[r2SCAN] tetragonal SrAl₄C₂N₂ (P4₂/m): magnetic moment per atom = 0.0 μB/atom
[r²SCAN+U] monoclinic MoO₃ (P2/c): average volume per atom = 14 Å3/atom; vs measured: MoO3 (Pnma): volume = 12.68 Å³/atom (diffraction)